{"compound": "Ti3Ru5", "space_group": "Cmmm", "method": "MACE-MPA-0 (machine-learned potential)", "volume [Å³/atom]": 14.4}
{"compound": "In2Ga3P4As", "space_group": "Cm", "method": "MS-PBEl", "remark": "doubtful: it includes the strain energy of another functional's geometry", "formation energy [eV/atom]": -0.30}
{"compound": "C10H8Br2Cl2N2Pt", "space_group": "P-1", "system": "1 GPa", "method": "HSE06+D3(BJ)", "calculated smallest direct gap [eV]": 3.249}
{"compound": "LaSH", "space_group": "P-6m2", "method": "LDA", "calculated smallest direct gap [eV]": 2.200}
{"compound": "LiH4PCO3", "space_group": "P2_1/c", "system": "+1.2% [010] uniaxial strain", "method": "r2SCAN+D3(BJ)", "volume [Å³/atom]": 9.6, "measured": "unstrained LiH4PCO3 (P21/c): volume = 9.95 Å³/atom (85 K, diffraction)"}
{"compound": "Al2SbBi", "space_group": "R-3m", "method": "HSE06", "formation energy [eV/atom]": 0.09}
{"compound": "YCo2Si2", "space_group": "I4/mmm", "system": "5 GPa", "method": "r2SCAN+rVV10", "volume [Å³/atom]": 13.9}
{"compound": "Co6Li2CdSi3", "space_group": "Cmmm", "method": "r2SCAN", "remark": "without LO-TO splitting", "highest zone-center phonon [cm-1]": 457}
{"compound": "Si", "space_group": "Pm-3m", "system": "(001) plane strained biaxially by +0.75%", "method": "PBEsol", "calculated band gap [eV]": 0.00, "measured": "unstrained Si (phase not stated): band gap = 1.12 eV (298 K, indirect, bulk)"}
{"compound": "Pt2Mo-type VNi2", "space_group": "Immm", "system": "+3% shear strain between [010] and [100]", "method": "HSE06", "density of states within about 0.2 eV of the Fermi level [states/eV per atom]": 0.600, "mean Fermi velocity [10⁵ m/s]": 5.032, "energy relative to the unstrained cell [meV/atom]": 3.958, "shear stress [GPa]": 3.818}
{"compound": "Mn2Ag5Ga", "space_group": "P2/m", "method": "r2SCAN", "magnetic moment [μB/atom]": 0.00}
{"compound": "Cr2O", "space_group": "Pbcn", "method": "r2SCAN", "density of states within about 0.4 eV of the Fermi level [states/eV per atom]": 0.893, "shear modulus (Hill average) [GPa]": 123.9, "Young's modulus (Hill average) [GPa]": 322.8, "Poisson's ratio (Hill average)": 0.303, "longitudinal speed of sound in a polycrystal [km/s]": 7.951, "transverse speed of sound in a polycrystal [km/s]": 4.229}